First-principles data

| Compound | Space group | System | experiment | Functional | Remark | Result |
|---|---|---|---|---|---|---|
| AuCu3-type UPb3 | - | - | ordered moment 1.7 μB (polycrystal, for U, 4.2 K, powder neutron diffraction) | PBEsol | not the ground state | density of states within about 0.4 eV of the Fermi level 2.034 states/eV per atom; spin polarisation near the Fermi level 62.97 %; largest spin moment on one atom 2.252 μB |
| YCuO3 | Pnma | (100) surface, 6.2 Å film | - | HSE12 | - | calculated band gap 2.24 eV |
| Cu4Zn2Ge2S4Te3Se | P1 | - | - | PET-OMAD-S (machine-learned potential) | - | bulk modulus 67 GPa |
| CdZn4Se4Te | C2 | - | - | PBEsol | doubtful | hole mass (harmonic mean over directions) 0.527 m_e |
| BeCdSn2As4 | I-42m | neutral tin vacancy, 32-atom supercell, referenced to the pure elements | - | vdW-DF3-opt2 | doubtful: it includes the strain energy of another functional's geometry | defect formation energy 3.49 eV |
| AgSbS3 | C2/m | - | - | r2SCAN+D3(BJ) | - | density of states within about 0.4 eV of the Fermi level 0.394 states/eV per atom |
| PdAu4Al | Amm2 | (010) surface, 6.0 Å film | - | PBEsol | doubtful | work function 4.85 eV |
| Sr2Ga2Al | C2/m | copper at the gallium position (9-fold site), 1 of 12 replaced | - | PET-OMat-S (machine-learned potential) | - | substitution energy 0.64 eV |
| Zr2WMoS8 | Pmm2 | - | - | r2SCAN+D3(BJ) | - | lattice constant a 3.330 Å; lattice constant b 12.23 Å; lattice constant c 5.896 Å |
| Zr5P2Se4 | C2/m | neutral selenium vacancy (3-fold site), 33 atoms/cell | - | HSE12s | - | density of states within about 0.4 eV of the Fermi level 0.339 states/eV per atom |
| SrMgPdSi2 | I-4m2 | neutral palladium antisite on the magnesium site, 25-atom supercell, referenced to the pure elements | - | WC | doubtful: it includes the strain energy of another functional's geometry | defect formation energy -0.75 eV |
| Mg2Nb16C9 | Cm | far configuration | - | PET-MAD-S 1.6 (machine-learned potential) | - | interaction energy of the pair (negative for attraction) 0.021 eV |
| BaCuO2 | P4/mmm | - | - | PBEsol | - | volume 14.7 Å³/atom |
| Al4N3P | P3m1 | tellurium at the phosphorus position, 1 of 4 replaced | - | PET-OMAD-S (machine-learned potential) | - | substitution energy 2.26 eV |
| CoAl(001) slab | P2_13 | thickness t = 4.5 Å | - | r2SCAN | doubtful: it includes the strain energy of another functional's geometry | surface energy 2.15 J/m2 |
| V2O5 | C2/m | Cl substituting for O (3-fold site), 1 in 20 | V2O5 (phase not stated): optical gap 2.2 eV (undoped) | HSE06 | - | calculated widest gap near the Fermi level 1.624 eV; calculated gap between filled and empty levels 1.589 eV; net spin moment of the cell 1 μB; largest spin moment on one atom 0.840 μB |
| rutile GeO2 | - | hydrogen at the oxygen position, 1 of 16 replaced | - | MACE-MPA-0 (machine-learned potential) | - | substitution energy 3.63 eV |
| InSiTe3 | P-31m | - | - | HSE06+D3(BJ) | - | calculated widest gap near the Fermi level 0.965 eV; calculated gap between filled and empty levels 0.965 eV |
| Pt3Ag5(110) slab | P4/mmm | thickness t = 7.9 Å | - | PET-OMAD-S (machine-learned potential) | - | surface energy 1.46 J/m2 |
| In3Ga5P8 | Cm | - | - | DD-r2SCANH | - | calculated widest gap near the Fermi level 1.794 eV; calculated gap between filled and empty levels 1.794 eV |
| TaWGeSi3 | P4mm | niobium at the tungsten position, 1 of 4 replaced | - | optB88-vdW | doubtful: it includes the strain energy of another functional's geometry | substitution energy -0.73 eV |
| IrNiSn4 | P4/mmm | - | - | PBEsol | - | density of states within about 0.2 eV of the Fermi level 0.329 states/eV per atom; shear modulus (Hill average) 39.45 GPa; Young's modulus (Hill average) 105.8 GPa; elastic constant C11 157.9 GPa; elastic constant C12 95.31 GPa; elastic constant C13 80.11 GPa |
| Fe3Si | Fm-3m | gold at the iron position (next to 8 Fe), 1 of 24 replaced | - | LDA | - | density of states within about 0.4 eV of the Fermi level 1.005 states/eV per atom; spin polarisation near the Fermi level 9.27 %; net spin moment of the cell 36.15 μB; largest spin moment on one atom 2.525 μB |
| Lu2O2Se | P63/mmc | (11-20) surface, 7.4 Å film | - | PBEsol | - | electron affinity 2.84 eV |
| Zr3Cr8Al | P3m1 | neutral Cr vacancy (site 2 of 4), 36-atom cell | - | HSE06 | - | density of states within about 0.4 eV of the Fermi level 0.685 states/eV per atom |
| Ca4MoW2SeO16 | P2 | - | - | PET-OMat-S (machine-learned potential) | - | bulk modulus 74 GPa |
| CoCuAl | P2_1/m | neutral copper antisite on the cobalt site, 24 atoms/cell | - | OFR2 | - | density of states within about 0.4 eV of the Fermi level 0.596 states/eV per atom; spin polarisation near the Fermi level -48.77 %; net spin moment of the cell 10.34 μB; largest spin moment on one atom 1.592 μB |
| Zn3CdO8 | R-3 | - | - | PBEsol | - | density 5.860 g/cm³; mean distance to the nearest neighbour 1.706 Å; lattice constant a 7.028 Å; lattice constant c 8.677 Å; mean distance from Zn to its 6 nearest neighbours 2.115 Å; mean distance from Cd to its 6 nearest neighbours 2.267 Å |
| In2TeSe | Cm | arsenic at the selenium position, 1 of 9 replaced | - | rVV10 | doubtful | net spin moment of the cell 0.247 μB; largest spin moment on one atom 0.047 μB |
| Ca2Pd4Ga3Si | P-4m2 | - | - | TM | - | density of states within about 0.4 eV of the Fermi level 0.433 states/eV per atom |
| CsRbPdS2 | Imm2 | - | - | r2SCAN+SOC | - | mean electron mass 1.10 m_e |
| ZrSnGeSiO8 | Pm | - | - | r2SCAN | - | static permittivity 20.1 |